* Sr$_2$CuGa (R3m, no. 160): PET-MAD-S 1.6 (machine-learned potential) minimum optical phonon frequency ω$_{min}$ at the Γ point (imaginary modes negative) 80.54 cm⁻¹
* NiAs-type TiS, B-on-S substitution (B$_{\mathrm{S}}$), 1 in 18: r2SCAN ΔE$_{sub}$ 2.8 eV
* (10$\bar{1}$0) Hf$_5$MoN$_6$ surface (P$\bar{6}$2m, no. 189), 9.2 Å film: PBEsol DOS within ~0.2 eV of E$_F$ 0.488 states/eV per atom
* LaRh$_2$CoB (P4/mmm, no. 123), neutral Co on the La site (Co$_{\mathrm{La}}$), 30-atom cell, from the pure elements: r2SCAN (remark: doubtful: it includes the strain energy of another functional's geometry) formation energy E$_f$ 2.9 eV
* (0 1 0) ZrMnP surface (Pnma, no. 62), 3.6 Å film: r2SCAN (remark: doubtful) work function Φ 3.9 eV
* ZnSiO$_3$ (Pnma, no. 62), neutral O monovacancy (V$_{\mathrm{O}}$) (4-fold site), 40-atom cell, from the pure elements: r²SCAN+D3(BJ) formation energy E$_f$ 6.1 eV
* (1 1 0) Ba$_4$SbBr$_5$ surface (C2/m, no. 12), 4.7 Å film: PBEsol theoretical minimum vertical band gap 0.945 eV
* TiFeIrGa (F$\bar{4}$3m, no. 216): vdW-DF2 (remark: doubtful: it includes the strain energy of another functional's geometry) ΔH$_f$ -0.5 eV/atom
* K$_2$Zn$_2$ScInCl$_{12}$ (C2, no. 5): HSE03 theoretical VBM–CBM gap 5.1 eV
* Rb$_5$CoTeO$_2$ (P4/mmm, no. 123): HSE06 theoretical gap between the highest occupied and lowest unoccupied levels 1.869 eV, largest single-site spin moment (m$_{max}$) 1.939 Bohr magnetons
* Cr$_2$Se$_2$ClI (Pmm2, no. 25), 2D sheet, 1 layer: MS-B86bl (remark: doubtful: it includes the strain energy of another functional's geometry) ΔH$_f$ -0.7 eV/atom
* AgAlO2 (P63/mmc), Te substituting for Al, 1 in 8: HSE06 theoretical largest energy gap near the Fermi level 1.171 eV, theoretical gap between the highest occupied and lowest unoccupied levels 0.000 eV; vs measured: undoped AgAlO2 (orthorhombic β, Pna21): band gap = 2.95 eV
* (11$\bar{2}$0) BaHfP$_2$ surface (R$\bar{3}$m, no. 166), 3.9 Å film: mTASK theoretical VBM–CBM gap 2.1 eV
* TiO2-II (Pbcn), Co substituting for Ti, 25% Co: r²SCAN+rVV10 (remark: doubtful: the run may have ended in a false, metastable or unconverged electronic or spin state) theoretical largest energy gap near the Fermi level 0.625 eV, theoretical gap between the highest occupied and lowest unoccupied levels 0.291 eV; vs measured: TiO2 (Pbcn): optical gap = 3.18 eV (nanostructure, roughly, taken as an indirect gap, at an unstated temperature, by EELS and diffuse reflectance, on a nanocrystalline powder)
* AgCdGaTe3 (Cm): MACE-MPA-0+D3(BJ) (machine-learned potential) ΔH$_f$ -0.2 eV/atom
* In$_3$S$_4$ (I4$_1$/amd, no. 141), Ge-on-In substitution (Ge$_{\mathrm{In}}$) (6-fold site), 1 in 12: PET-OMat-S (machine-learned potential) ΔE$_{sub}$ 0.5 eV
* Ti$_6$GaSn$_2$ (P31m, no. 157), neutral C in an interstitial position (C$_{\mathrm{i}}$), 27-atom cell: r2SCAN DOS within ~0.4 eV of E$_F$ 0.807 states/eV per atom
* (0 1 0) Ti$_3$V$_2$C$_5$ surface (C2/m, no. 12), 8.4 Å film: r²SCAN+rVV10 DOS within ~0.2 eV of E$_F$ 0.256 states/eV per atom
* (1 1 0) CuPtSb surface (F$\bar{4}$3m, no. 216), 6.4 Å film: HSEsol (remark: doubtful: it includes the strain energy of another functional's geometry) surface formation energy 1.1 J m-2
* Pt$_2$Te$_2$Se$_3$S$_5$ (P1, no. 1): r²SCAN+rVV10 ρ 6.292 g/cm3, average nearest-neighbor distance 2.479 Å, cell parameter a 6.165 Å, cell parameter along the b axis 7.409 Å, cell parameter along the c axis 7.411 Å, average nearest-neighbor distance around Se (CN = 3) 2.647 Å
* (10$\bar{1}$0) LiYCu$_2$P$_2$ surface (P$\bar{3}$m1, no. 164), 10.2 Å film: r²SCAN+rVV10 DOS within ~0.2 eV of E$_F$ 0.108 states/eV per atom
* beta-Li$_3$PO$_4$, Br-on-O substitution (Br$_{\mathrm{O}}$) (site 3 of 3), 1 in 16: r2SCAN total spin magnetic moment of the cell 1 Bohr magnetons, largest single-site spin moment (m$_{max}$) 0.280 Bohr magnetons
* CaPtP (Pmc21), neutral B interstitial, 24-atom cell, from the pure elements: HSE06 (remark: doubtful: it includes the strain energy of another functional's geometry) formation energy E$_f$ 2.6 eV
* Cu2ZnGeS2Se2(010) surface (Pmn21), thickness t = 13.2 Å: vdW-DF3-opt1 (remark: doubtful: it includes the strain energy of another functional's geometry) surface formation energy 0.3 J m-2